Simulation summary

## WS2 in P63/mmc, sheet, 1 layer
DFT (LDA) results
ionization potential (IP): 5.95 eV
measured: WS2 (R3m): ionisation energy 5.74 eV (film, 1 layer)